r2SCAN run on BaGdCuO2(BO3) (P4bm) finished: ΔHf = -2.7 eV/atom
r2SCAN run on NiAg3Au12 (P4/mmm) finished: ΔHf = 0.0 eV/atom
r2SCAN run on HfTi2Mn9 (C2/m) finished: ΔHf = 0.0 eV/atom
r2SCAN run on HoPO4 (I41/amd) finished: ΔHf = -3.3 eV/atom; vs experiment: formation enthalpy = -1972 kJ/mol (powder, 298.15 K, oxide-melt solution calorimetry)
r²SCAN+rVV10 run on Cs4KTl3Br8 (R-3m) finished: ΔHf = -1.6 eV/atom
r²SCAN+rVV10 run on C8H6F3NO (P-1) finished: ΔHf = -0.5 eV/atom
r²SCAN+U+rVV10 run on TlBiCo2Cl8 (R-3) finished: ΔHf = -1.1 eV/atom
r²SCAN+rVV10 run on Ra6Te5S (C2/m) finished: ΔHf = -2.0 eV/atom
r2SCAN run on Hf7SiO16 (P-1) finished: ΔHf = -3.6 eV/atom
r2SCAN run on La3Y2NbN6 (C2/m) finished: ΔHf = -1.6 eV/atom
r²SCAN+U+rVV10 run on CsCuMnCl5 (C2/c) finished: ΔHf = -1.4 eV/atom
r²SCAN+rVV10 run on CsTlPuTe3 (P21/m) finished: ΔHf = -1.0 eV/atom
r2SCAN run on MgSbH (P2/m) finished: ΔHf = -0.2 eV/atom
r²SCAN+rVV10 run on Fr2LiCmBr6 (Fm-3m) finished: ΔHf = -2.0 eV/atom
r²SCAN+rVV10 run on C10H8CaCuO11 (C2/c) finished: ΔHf = -0.9 eV/atom
r2SCAN run on SrMnPdAs2 (I-4m2) finished: ΔHf = -0.8 eV/atom